Compound & Space group & experiment & Method & Remark & Result \\
\hline
NiPSe & P21/c & - & r2SCAN meta-GGA & - & product of resistivity and electron mean free path along the least favourable axis 29.2 ×10⁻¹⁶ Ω m² \\
tetragonal Nd$_2$NiO$_4$ & P4$_2$/ncm, #138 & ordered moment 1.59 μB (low-temperature tetragonal (LTT) Ruddlesden-Popper, powder, for Ni, 1.5 K, earlier experiment) & HSE06 hybrid DFT & 4f moments left out & largest unsigned sphere-projected magnetic moment among nickel sites 1.63 Bohr magnetons \\
triclinic CaFe$_2$(P$_2$O$_7$)$_2$ & P-1, #2 & - & r2SCAN+U & - & stiffness coefficient c$_{24}$ 2.7 GPa; stiffness coefficient c$_{25}$ -28.4 GPa; stiffness coefficient c$_{26}$ 6.2 GPa; stiffness coefficient c$_{34}$ -11.0 GPa; stiffness coefficient c$_{35}$ -13.4 GPa; stiffness coefficient c$_{36}$ 15.7 GPa \\
tetragonal TmMn$_4$Al$_8$ & I4/mmm, #139 & - & r2SCAN meta-GGA & - & maximum sphere-projected spin moment m$_s$ without 4f moments 2.69 Bohr magnetons; stabilization energy of the best altermagnetic state over the best competing magnetic state -74 meV per magnetic atom \\
Mn5CrO8 & C2/m & - & r2SCAN+U & - & pressure derivative of the band gap -5.6 meV/GPa; calculated bandgap volume deformation potential α$_V$ 0.89 eV; calculated direct-gap volume deformation potential a$_V$ 0.83 eV; volume scaling exponent of the magnetic moment 0.20; hydrostatic bulk modulus 160 GPa \\
BaSr2Ag2Sn2 & R-3m & - & HSE06 hybrid DFT & - & calculated energy gap 0.00 eV \\
Y2Ni15Ir2 & R-3m & - & r2SCAN meta-GGA & - & product of resistivity and electron mean free path along the least favourable axis 15.9 ×10⁻¹⁶ Ω m²; spin polarization of the current 43 % \\
monoclinic CuS$_2$BrO$_8$ & C2/m, #12 & - & r2SCAN+rVV10 & - & μ_0M_s 0.003 T; spin polarization ratio at the Fermi level -2 % \\
triclinic Na$_2$BiAuCl$_6$ & P1, #1 & - & r2SCAN+rVV10 & - & distance to the convex hull 53 meV per atom; E$_{coh}$ per atom 3.02 eV per atom; mass density 4.17 g/cm³; ΔH$_f$ (incl. SOC) -1.319 eV per atom \\
tetragonal YSc$_4$Ni$_5$ & P4/mmm, #123 & - & r2SCAN meta-GGA & - & wavelength of the reflectance dip 530 nm; R$_{min}$ at the reflectivity dip 36 % \\
monoclinic ZnAl & Cm, #8 & - & r2SCAN meta-GGA & - & R(450 nm) 86 %; R(550 nm) 79 %; R(633 nm) 73 %; R(650 nm) 74 % \\
tetragonal Ba$_2$AgZn$_4$In$_3$ & P-4m2, #115 & - & r2SCAN meta-GGA & - & In 5s PDOS per atom integrated over occupied states 1.6; centroid of the occupied In 5s PDOS (E$_F$ = 0) -5.43 eV; In 5p PDOS per atom integrated over occupied states 3.3; centroid of the occupied In 5p PDOS (E$_F$ = 0) -1.98 eV \\
RbKNp2Cl8 & P-1 & - & HSE06 hybrid DFT & - & calculated smallest direct gap 3.76 eV \\
tetragonal TlFe(AsO$_4$)$_2$ & I-4m2, #119 & - & r2SCAN+U & - & distance to the convex hull 91 meV per atom; mass density 6.25 g/cm³; ΔH$_f$ (incl. SOC) -1.279 eV per atom \\
RbAcSiS4 & P21/m & - & r2SCAN+rVV10 & - & electron effective mass m* 1.20 m0 \\
monoclinic LaIrAuSn$_2$ & P2$_1$/m, #11 & - & r2SCAN meta-GGA & - & d$_{NN}$(Ir–Sn) 2.56 angstrom; d$_{NN}$(Au–Sn) 2.76 angstrom; d$_{NN}$(La–Au) 3.43 angstrom \\
hexagonal IrPd$_5$ & P-6m2, #187 & - & r2SCAN meta-GGA & - & Ir magnetic moment 0.66 Bohr magnetons \\
rhombohedral Ba$_2$LaMg$_9$ & R-3m, #166 & - & r2SCAN meta-GGA & - & first-neighbor distance r(Mg–Mg) 3.04 angstrom; d$_{NN}$(La–Mg) 3.66 angstrom; d$_{NN}$(Ba–Mg) 3.74 angstrom \\
monoclinic Y$_6$As$_2$TeSe$_3$ & C2/m, #12 & - & HSE06 hybrid DFT & - & calculated band-gap energy (incl. SOC) 0.00 eV \\
monoclinic Ba$_6$Te$_3$SCl$_2$ & C2/m, #12 & - & r2SCAN+rVV10 & - & Cl quadrupolar coupling constant C$_Q$ (absolute value) 3.02 MHz; highest Cl NQR frequency 1.51 MHz \\
V5MnRu4 & P4/mmm & - & r2SCAN meta-GGA & metallic, and in good metals electrons carry most of the heat & K/μ 1.92; longitudinal wave velocity 6.11 km s⁻¹; shear-wave speed c$_s$ 3.39 km s⁻¹; average acoustic velocity 3.78 km s⁻¹; Debye temp. 474 K; minimum lattice thermal conductivity 1.3 W/m·K \\
monoclinic Na$_6$H$_5$F & C2/m, #12 & - & r2SCAN meta-GGA & - & VB1–VB2 splitting 0.14 eV \\
monoclinic C$_5$H$_5$ClN$_2$ & P2$_1$/c, #14 & - & r2SCAN+rVV10 shifted to the HSE06 gap & - & lowest photon energy with direct absorption coefficient α$_{dir}$ ≥ 1 μm⁻¹ 3.97 eV; calculated energy difference ΔE (absorption onset minus band gap) 0.03 eV; lowest photon energy with direct absorption coefficient α$_{dir}$ ≥ 10 μm⁻¹ 4.03 eV; α$_{direct}$ at λ = 589 nm 0.00 per μm; ideal solar cell efficiency for a 0.5 μm thick absorber with direct absorption only 0.0 % \\
tetragonal LaIrPdP$_2$ & P4/nmm, #129 & - & r2SCAN meta-GGA & - & elastic shear modulus 71.1 GPa; modulus of elasticity 185 GPa; Poisson coefficient 0.30; mass density 9.44 g/cm³; hydrostatic bulk modulus 157 GPa; universal anisotropy index (5G_V/G$_R$ + K$_V$/K$_R$ − 6) 0.04 \\